Computed values

1. R8 Si: PET-OMAD-S (machine-learned potential) volume per atom 17.6 Å3/atom; vs measured: Si (Fd-3m): volume = 20.02 Å³/atom (298 K, diffraction)
2. Pb5 S2 Se3 [C2/m]: MACE-MPA-0 (machine-learned potential) volume per atom 29.0 Å3/atom
3. B2 Mg3 Mn1 O8 [Pmc21]: PBE+U volume per atom 9.7 Å3/atom
4. HfSnSSe3 [P3m1], +3% biaxial strain in the (0001) plane: PBE+D3(BJ) volume per atom 25.4 Å3/atom
5. S6 Sr2 Ti1 Zr1 [P-3m1]: SevenNet-0 (machine-learned potential) volume per atom 24.3 Å3/atom
6. Al1 O3 Y1 [R-3], at p = 4 GPa: revPBE volume per atom 11.4 Å3/atom; vs measured: Al1 O3 Y1 (P63/mmc) at ambient pressure: volume = 12.34 Å³/atom (diffraction)
7. Al6 Hf1 O12 Sr1 [C2], (001) in-plane biaxial strain of -1.5%: SevenNet-l3i5+D3(BJ) (machine-learned potential) volume per atom 11.6 Å3/atom
8. Ir1 Mg3 [P63/mmc]: PET-MAD-S 1.6 (machine-learned potential) volume per atom 18.4 Å3/atom; vs measured: volume = 18.43 Å³/atom (diffraction)
9. Mo1 Se4 Ti1 [P-6m2], -1% [0001] uniaxial strain: PBE+D3(BJ) volume per atom 20.1 Å3/atom
10. Ba4 Cl3 Co2 P3 [C2/m]: PBEsol volume per atom 28.0 Å3/atom
11. Al1 As1 P1 Sb1 [P3m1]: SevenNet-0 (machine-learned potential) volume per atom 26.9 Å3/atom
12. Bi [C2/m]: PBEsol (remark: doubtful) volume per atom 32.3 Å3/atom; vs measured: Bi (R-3m): volume = 35.07 Å³/atom (78 K, diffraction)
13. N3 Ti2 Zr1 [P-3m1]: PET-MAD-S 1.6 (machine-learned potential) volume per atom 10.4 Å3/atom
14. Ba1 O6 Sr1 Zr2 [Amm2], (001) in-plane biaxial strain of -0.5%: rigid-ion Morse (force field) (remark: doubtful) volume per atom 14.5 Å3/atom
15. rhombohedral Sb [R-3m]: PBE volume per atom 31.8 Å3/atom; vs measured: volume = 29.96 Å³/atom (4 K, diffraction)
16. Ga1 In3 Se4 [P3m1], (10-10) in-plane biaxial strain of +2%: PBE+D3(BJ) volume per atom 28.9 Å3/atom
17. Br4 Cd3 F2 [I4/mmm]: PBE volume per atom 31.6 Å3/atom
18. Fe12 Pd1 Pt3 [I4/mmm], +1% [001] uniaxial strain: EAM (force field) volume per atom 12.1 Å3/atom
19. Ag1 Cu2 Sn1 [Fm-3m], (111) in-plane biaxial strain of +4.5%: PET-MAD-S 1.6 (machine-learned potential) volume per atom 16.7 Å3/atom
20. Ba1 Eu1 O6 Ti2 [P4/mmm]: PET-OMat-S (machine-learned potential) volume per atom 12.6 Å3/atom
21. Cd6 S2 Se3 Te1 [P3m1]: PBEsol volume per atom 28.0 Å3/atom
22. Ni2 Pd1 [I4/mmm]: PBEsol volume per atom 11.9 Å3/atom
23. Ba1 Fe2 O6 Ti1 [R3]: PET-OMat-S (machine-learned potential) volume per atom 12.3 Å3/atom
24. Hf1 O2 Pb1 S1 [P4/mmm]: PBEsol volume per atom 17.1 Å3/atom